BaSeS [P213] was studied in r²SCAN, where its V/N equals 35.3 Å³ per atom.
Within r2SCANh, In1 K1 Te2 [I4/mcm] is found to have a V/N of 35.1 Å³ per atom. Measurements on it find a volume of 33.53 Å³/atom (diffraction).
Bi2 K2 Pd1 [Cmmm] was studied in r2SCAN+rVV10, where its V/N equals 32.3 Å³ per atom.
Within r²SCAN, B2 Na1 O6 P1 [P2$_{1}$] is found to have a V/N of 9.7 Å³ per atom.
Fe1 I1 Na2 O6 [P2$_{1}$/c] was studied in r²SCAN, where its V/N equals 10.9 Å³ per atom.
B1 Mn3 Sn1 [Pm-3m] was studied in r²SCAN, where its V/N equals 14.5 Å³ per atom.
Ga1 Li1 O5 Te1 [P-1] was studied in r²SCAN, where its V/N equals 11.6 Å³ per atom.
Within r²SCAN, K1 Li1 Mn1 S2 [I-4m2] is found to have a V/N of 21.3 Å³ per atom.
Ge1 Na2 Pd4 Sb1 [Pmn2$_{1}$] was studied in r²SCAN, where its V/N equals 18.9 Å³ per atom.
Within r²SCAN, Fe1 Li1 O2 [Pnnm] is found to have a V/N of 8.6 Å³ per atom.
B1 Gd3 O6 [Cmc2$_{1}$] was studied in GGA-PBE, where its V/N equals 13.0 Å³ per atom.
F7 In1 Te1 [P-1] was studied in r2SCAN+rVV10, where its V/N equals 15.2 Å³ per atom.
Within r2SCAN+rVV10, Cs4I3Cl [P4/mmm] is found to have a V/N of 43.5 Å³ per atom.
Within GGA-PBE, As1 Au1 Sr2 [Fm-3m] is found to have a V/N of 28.0 Å³ per atom.
Within r²SCAN, VWOs [P-3m1] is found to have a V/N of 14.4 Å³ per atom.
O2 Ti1 [P-31m] was studied in r2SCANh, where its V/N equals 10.1 Å³ per atom. When O2 Ti1 (P42/mnm) is measured, the volume is 10.39 Å³/atom (diffraction).
Cd2 F7 Lu1 [Aem2] was studied in r²SCAN, where its V/N equals 12.3 Å³ per atom.
Within r²SCAN, Pb2 Pd3 Tl4 [P6/mmm] is found to have a V/N of 24.3 Å³ per atom.
Within r2SCAN+rVV10, As2 F2 O6 Si1 [P-3] is found to have a V/N of 12.1 Å³ per atom.
NaPb2CoO6 [P63/mcm] was studied in r²SCAN, where its V/N equals 15.1 Å³ per atom.
O1 Se2 V2 [I4/mmm] was studied in r²SCAN, where its V/N equals 19.2 Å³ per atom.
Within vdW-DF3-opt2, Au4 Ho1 Mg2 [I4/mmm] is found to have a V/N of 19.1 Å³ per atom.
Within r²SCAN, Al2 Li2 Ni1 O5 [Cm] is found to have a V/N of 8.1 Å³ per atom.
Within r2SCAN+rVV10, LiHCO$_{3}$·H$_{2}$O [P-1] is found to have a V/N of 9.3 Å³ per atom.